r2SCAN gives trigonal Bi2SbS3 in P-3m1 (fixed Bi2SbSe3 cell) a mean distance to the nearest neighbour of 3.019 Å and a mean distance from the S site to its 6 nearest neighbours of 3.036 Å.

AM05 gives rhombohedral TaRuCN in R3m a volume of 11 Å³/atom.

LDA gives orthorhombic CuGaSeTe in I2_12_12_1 a calculated band gap of 0.2 eV. Measurements on CuGaSeTe (I-42d) find a band gap of 1.5 eV (film, optical transmittance and reflectance).

PBE gives a nanosheet of SnHgTeSe (-0.75% in-plane uniaxial strain perpendicular to the shortest lattice vector) a lattice constant a of 5.929 Å, a lattice constant b of 5.944 Å, a mean distance to the nearest neighbour of 2.914 Å, a height between the outermost atoms of 3.733 Å, a shortest distance from Se to its first shell of neighbours of 2.712 Å and a longest distance from Se to its first shell of neighbours of 2.987 Å.

r2SCAN gives tetragonal ordered Ca0.5Sr0.5TiO3 in P4mm (remark: doubtful) an electron effective mass of 0.64 m_e.

r2SCAN gives trigonal ordered Sn0.5Ge0.5O2 in P321 (at 2 GPa) an electron effective mass of 0.42 m_e.

SevenNet-l3i5 (machine-learned potential) predicts that Ta6AuPd in Pm-3 has a shear modulus (Hill average) of 37.30 GPa, a Young's modulus (Hill average) of 105.5 GPa, an elastic constant C11 of 311.9 GPa, an elastic constant C12 of 149.5 GPa and an elastic constant C44 of 20.82 GPa.

PBE+U predicts that trigonal NaCaVF6 in P-31c has a formation energy of -3.5 eV/atom.